Computed values

- Bi2MgVO6 [P21/c]: r2SCAN+U V/N 12.1 A^3/atom
- Rb6 S17 Sn5 Zn4 [#119]: r2SCAN+rVV10 V/N 29.5 A^3/atom
- CsCl-type CdO: r2SCAN V/N 12.1 A^3/atom; vs expt.: CdO (Fm-3m): volume 12.95 Å³/atom (diffraction)
- As4 P1 Y5 [#87]: r2SCAN V/N 24.4 A^3/atom
- Ca3 Ga4 In2 [#12]: r2SCAN V/N 23.8 A^3/atom
- Am8 O8 Sb3 [#12]: r2SCAN V/N 20.3 A^3/atom
- Mg2AuAl [P63/mmc]: r2SCAN V/N 18.6 A^3/atom
- C12H12Br2CuN2O3 [#2]: r2SCAN+rVV10 V/N 10.1 A^3/atom
- La1 Mg6 Si2 [#123]: r2SCAN V/N 22.0 A^3/atom
- K2Y2Sb2S9 [Pba2]: r2SCAN V/N 24.7 A^3/atom
- Ag2 Nb1 O6 P1 [#12]: r2SCAN V/N 13.3 A^3/atom
- Ag1 Ga11 In17 [#8]: r2SCAN V/N 23.3 A^3/atom
- Al2 Mg1 Sc6 [#136]: r2SCAN V/N 22.0 A^3/atom
- Ce1 N5 Sm4 [#87]: r2SCAN V/N 16.0 A^3/atom
- CaCoH4 [Cmcm]: r2SCAN V/N 8.4 A^3/atom
- O6 Sc1 Ta1 Yb2 [#14]: r2SCAN V/N 12.2 A^3/atom